Computed values

Calculations on Zr5CdPb3 (P63/mcm) (-0.5% biaxial strain in the (0001) plane) with DFT-r2SCAN yield a length of lattice vector a of 8.834 Å, a c-axis length of 6.016 Å, a D_calc of 9.722 g cm⁻³, an average distance from each atom to its closest neighbor of 2.959 Å, a d_min(Cd–first shell) of 2.902 Å and a d_max from Cd to its first coordination shell of 3.008 Å. Calculations on TaW2S2Se4 (P3m1) with r²SCAN-L (remark: doubtful: it includes the strain energy of another functional's geometry) yield a formation energy per atom of -0.78 eV per atom. With GLLB-SC, we obtain for RuAsS (P21) (on the lattice of RuAsSe) (remark: doubtful) a directional harmonic mean hole mass ⟨1/mh*⟩⁻¹ of 1.543 m_e. With DFT-r2SCAN, we obtain for Y5Si2O12 (C2/m) (keeping the Y5Ge2O12 lattice) a density of states within about 0.4 eV of the Fermi energy of 0.563 states/eV per atom. Calculations on Nb6Mn7 (R-3m) with AM05 yield a calculated electronic band gap of 0.00 eV. With MACE-MPA-0 (machine-learned potential), we obtain for intermetallic TiAgZn2 (Fm-3m) a bulk modulus K of 99 GPa. With DFT-r2SCAN, we obtain for intermetallic RePd5 (Cmmm) (under biaxial strain of +2.4% in the (001) plane) a density of states within about 0.2 eV of the Fermi energy of 0.863 states/eV per atom, a strain-induced change in total energy of 13.35 meV per atom and an average in-plane normal stress (+ tensile, − compressive) of 5.630 GPa. Calculations on Cu2Al3 (I4/mmm) with SCAN+rVV10 yield a density of states within about 0.2 eV of the Fermi energy of 0.337 states/eV per atom. With DFT-HSE06, we obtain for the aluminum oxide AlO (Imm2) a calculated direct gap Eg,dir of 3.378 eV, a shear modulus (VRH average) of 48.10 GPa, a modulus of elasticity (Hill average) of 126.5 GPa, a Voigt-Reuss-Hill Poisson ratio ν_VRH of 0.315, a polycrystalline longitudinal sound velocity of 8.524 km/s and an isotropic aggregate VS of 4.431 km/s. With DFT-PBEsol, we obtain for Zr2Ta2NbCo (C2/m) (+2% uniaxial strain along [001]) an atomic volume of 18.3 Å3/atom. With DFT-PBEsol, we obtain for intermetallic Cr3Au7 (C2/m) (remark: not the ground state) a formation energy per atom of 0.16 eV per atom. Calculations on IrSbTe (P21/c) with TM (remark: doubtful: it includes the strain energy of another functional's geometry) yield a formation energy per atom of -0.42 eV per atom. With DFT (LDA), we obtain for intermetallic MgFeIr (Imma) (parallel (FM) spin order) a density of states within about 0.4 eV of the Fermi energy of 0.849 states/eV per atom, a spin polarisation near the Fermi level of -18.43 % and a maximum spin magnetic moment on a single atom of 1.740 μB. Calculations on Ba2InSbP (P21/m) (pressure: 2 GPa) with DFT-r2SCAN yield a calculated electronic band gap of 0.00 eV. With DFT-PBEsol, we obtain for orthorhombic Cr2B (uniaxial [100] strain of +4.5%) an atomic volume of 9.4 Å3/atom. As measured, unstrained Cr2B (I4/mcm) has a volume of 9.67 Å³/atom (diffraction). Calculations on the strontium manganese oxide SrMn2O8 (P-3m1) with rVV10 yield a formation energy per atom of -1.76 eV per atom. With DFT-r2SCAN, we obtain for Ba3SrNb2O9 (P63/mmc) (+2% biaxial strain in the (0001) plane) a strain-induced change in total energy of 6.507 meV per atom and an average in-plane normal stress (+ tensile, − compressive) of 3.296 GPa. Calculations on TaTi2Se4Te2 (P3m1) (+2% equibiaxial strain in (0001), other strain components zero) with r²SCAN+D3(BJ) yield a calculated electronic band gap of 0.00 eV. With evGW@r²SCAN, we obtain for chalcopyrite ZnGeAs2 a calculated electronic band gap of 1.22 eV. Experimentally, ZnGeAs2 (I-42d) has a band gap of 1.15 eV (chalcopyrite, at Γ). Calculations on Ga2SiO5 (Pnma) (at 9 GPa) with DFT-PBEsol yield an electron effective mass m* of 0.36 m_e. With DFT (LDA), we obtain for the sodium tantalum fluoride NaTaF3 (Imma) (keeping the NaVF3 lattice) (remark: doubtful: a missing or small moment may come from starting with too little spin, or none) a density of states within about 0.2 eV of the Fermi energy of 1.018 states/eV per atom. With optB88-vdW, we obtain for the cobalt gallium selenide Co2Ga2Se5 (P-3m1) an atomic volume of 21.6 Å3/atom. Calculations on SbTeO (I4/mmm) with DFT-PBEsol yield a density of states within about 0.2 eV of the Fermi energy of 0.196 states/eV per atom. Calculations on intermetallic Ni3AuInBi (P-6m2) with DFT-r2SCAN yield a D_calc of 11.67 g cm⁻³, an average distance from each atom to its closest neighbor of 2.580 Å, a length of lattice vector a of 4.580 Å, a c-axis length of 5.458 Å and an average of the 11 shortest interatomic distances from the Au site of 2.876 Å. With DFT-PBEsol, we obtain for the cesium sodium lithium antimonide CsNaLiSb (P21/m) a bulk modulus K of 12 GPa. Calculations on IrTeF (P3m1) with HSE06+D3 yield a calculated direct gap Eg,dir of 2.542 eV, a shear modulus (VRH average) of 25.56 GPa, a modulus of elasticity (Hill average) of 64.94 GPa, a C11 of 153.3 GPa, a C12 of 54.70 GPa and a C13 of 24.94 GPa. With DFT-HSE06, we obtain for intermetallic Au2CuIn (Pmmn) a calculated electronic band gap of 0.00 eV. Calculations on intermetallic MgY3Ga2 (P4/mmm) with vdW-DF2 yield an atomic volume of 25.5 Å3/atom. With DFT-PBEsol, we obtain for Y2O2Te (I4/mmm) (+2% biaxial strain in the (110) plane, other dimensions held) (remark: doubtful) an electron effective mass m* of 1.77 m_e. With DFT-PBEsol, we obtain for SnGe2SiO8 (P-4) (remark: doubtful) a directional harmonic mean hole mass ⟨1/mh*⟩⁻¹ of 4.211 m_e. With DFT (LDA), we obtain for Ba2CaScTi2O9 (P-3m1) an atomic volume of 12.3 Å3/atom. Calculations on the lead mercury zinc sulfide Pb3HgZnS5 (R3m) with mBEEF yield a directional harmonic mean hole mass ⟨1/mh*⟩⁻¹ of 0.379 m_e.